Computed values

According to HSE06@PBE, Cd3S2Se (#156) (uniaxial [0001] strain of +2%, laterally clamped) has a computed minimum direct energy gap of 1.378 eV. According to LDA, SnGeSb4Te8 (C2/m) (remark: doubtful: the gap is so narrow that the bands may be crossed or inverted) has a computed minimum direct energy gap of 0.124 eV. At the HSE level, BiPSTe2 (#160) (remark: doubtful: the gap is so narrow that the bands may be crossed or inverted) shows a computed minimum direct energy gap of 0.055 eV. According to HSE06@PBE, a sheet of HfSn2S5Se has a computed minimum direct energy gap of 2.076 eV. According to HSE, a nanosheet of ordered Hg0.5Cd0.5Cl2 has a computed minimum direct energy gap of 4.131 eV. At the HSE06@PBE level, HfSSe (C2/m) shows a computed minimum direct energy gap of 1.232 eV. At the HSE06@PBE level, BaMoS4 (#88) shows a computed minimum direct energy gap of 2.115 eV. According to r²SCAN, beta-gallium telluride has a computed minimum direct energy gap of 0.980 eV. Experiment gives GaTe (P63/mmc) a smallest direct gap of 1.45 eV (film, optical transmission).